{"formula": "Ba2TaSnO6", "sg": "P4/mmm", "case": "H substituting for O (next to 2 Ta), 8.33% H", "xc": "DFT (PBEsol)", "lattice constant a [Å]": 4.186, "c lattice constant [Å]": 8.396, "mean dopant–neighbour distance over the 2 closest atoms [Å]": 2.140, "relative change in volume per atom [%]": 1.870}
{"formula": "AlBP₂", "sg": "P4̄m2, #115", "case": "Si replacing P, 1/16 substitution", "xc": "DFT (PBEsol)", "lattice constant a [Å]": 3.455, "c lattice constant [Å]": 5.278, "mean dopant–neighbour distance over the 2 closest atoms [Å]": 2.067, "relative change in volume per atom [%]": 0.096}
{"formula": "anatase-type O₂Sn", "sg": "I4₁/amd, #141", "xc": "DFT-LDA", "lattice constant a [Å]": 3.979, "c lattice constant [Å]": 10.21}
{"formula": "SnF2", "sg": "Fm-3m", "measured": "SnF2 (monoclinic, C2/c): density = 4.87 g/cm³ (single crystal)", "xc": "DFT (PBEsol)", "lattice constant a [Å]": 5.796, "calculated density [g cm⁻³]": 5.345, "nearest-neighbor distance averaged over all atoms [Å]": 2.510, "average nearest-neighbor distance around Sn (CN = 8) [Å]": 2.510}
{"formula": "ordered Sn₀.₂₅Si₀.₂₅Ge₀.₅", "sg": "Pm, #6", "case": "As replacing Ge (site 2 of 6), As doping level: 16.7%", "xc": "DFT (PBE)", "lattice constant a [Å]": 7.320, "unit-cell parameter b [Å]": 4.237, "c lattice constant [Å]": 10.09, "mean dopant–neighbour distance over the 4 closest atoms [Å]": 2.581, "relative change in volume per atom [%]": 1.099}
{"formula": "BrClN₂Th₂", "sg": "P2₁/m, #11", "case": "S replacing Br, 1/4 substitution", "xc": "r2SCAN meta-GGA", "lattice constant a [Å]": 7.274, "unit-cell parameter b [Å]": 4.086, "c lattice constant [Å]": 8.176, "mean dopant–neighbour distance over the 18 closest atoms [Å]": 3.514, "relative change in volume per atom [%]": -1.597}
{"formula": "ordered ZrAs₁.₂₅P₀.₇₅", "sg": "Pm, #6", "case": "Sb replacing As (site 3 of 5), Sb doping level: 20%", "xc": "DFT-LDA", "lattice constant a [Å]": 6.710, "unit-cell parameter b [Å]": 3.618, "c lattice constant [Å]": 8.994, "mean dopant–neighbour distance over the 8 closest atoms [Å]": 2.803, "relative change in volume per atom [%]": 3.748}
{"formula": "MnP-type TeZr", "measured": "a = 7.391, b = 3.772, c = 6.943 Å (293 K, diffraction, on the paper's own axes)", "xc": "DFT (PBE)", "lattice constant a [Å]": 7.414, "unit-cell parameter b [Å]": 3.802, "c lattice constant [Å]": 7.038, "calculated density [g cm⁻³]": 7.327, "nearest-neighbor distance averaged over all atoms [Å]": 2.893, "min. internuclear distance [Å]": 2.893}
{"formula": "Sn2Mo2S7Se", "sg": "P3m1", "case": "Re substituting for Mo (site 1 of 2), 16.7% Re", "xc": "PBE+D3(BJ)", "lattice constant a [Å]": 3.375, "c lattice constant [Å]": 24.05, "mean dopant–neighbour distance over the 6 closest atoms [Å]": 2.421, "relative change in volume per atom [%]": 0.086}
{"formula": "MnCl₂ (manganese chloride)", "sg": "Ccce, #68", "xc": "PBE+D3(BJ)", "lattice constant a [Å]": 5.329, "unit-cell parameter b [Å]": 5.338, "c lattice constant [Å]": 10.52}
{"formula": "NaBiSe₂ (sodium bismuth selenide)", "sg": "Fd3̄m, #227", "measured": "NaBiSe2 (NaCl type, disordered cations, Fm-3m): density = 6.4 g/cm³ (powder, pycnometer)", "xc": "DFT (PBE)", "lattice constant a [Å]": 12.07, "calculated density [g cm⁻³]": 5.889, "nearest-neighbor distance averaged over all atoms [Å]": 2.999, "min. internuclear distance [Å]": 2.980}
{"formula": "CdSnSb₂ (cadmium tin antimonide)", "sg": "R3m, #160", "case": "P replacing Sb (next to 1 Cd and 3 Sn), 1/14 substitution", "xc": "DFT (PBEsol)", "lattice constant a [Å]": 4.593, "c lattice constant [Å]": 22.09, "mean dopant–neighbour distance over the 4 closest atoms [Å]": 2.645, "relative change in volume per atom [%]": -2.025}
{"formula": "Al₃BiGaSb₃", "sg": "Pmm2, #25", "xc": "r2SCAN meta-GGA", "lattice constant a [Å]": 4.392, "unit-cell parameter b [Å]": 8.787, "c lattice constant [Å]": 6.213}
{"formula": "ordered Al₀.₅Ga₀.₅P", "sg": "P4̄m2, #115", "case": "B replacing Ga (site 1 of 2), 1/6 substitution", "xc": "DFT (PBE)", "lattice constant a [Å]": 3.835, "c lattice constant [Å]": 16.28, "mean dopant–neighbour distance over the 4 closest atoms [Å]": 2.061, "relative change in volume per atom [%]": -4.331}
{"formula": "CoCuGeSi", "sg": "Pmc2₁, #26", "xc": "DFT (PBEsol)", "lattice constant a [Å]": 3.402, "unit-cell parameter b [Å]": 5.722, "c lattice constant [Å]": 5.283, "calculated density [g cm⁻³]": 7.206, "nearest-neighbor distance averaged over all atoms [Å]": 2.303, "min. internuclear distance [Å]": 2.243}
{"formula": "γ-Nb₅Si₃", "measured": "a = 7.521, c = 5.238 Å (hexagonal, stabilized by carbon, nitrogen and boron)", "xc": "DFT (PBE)", "lattice constant a [Å]": 7.565, "c lattice constant [Å]": 5.273}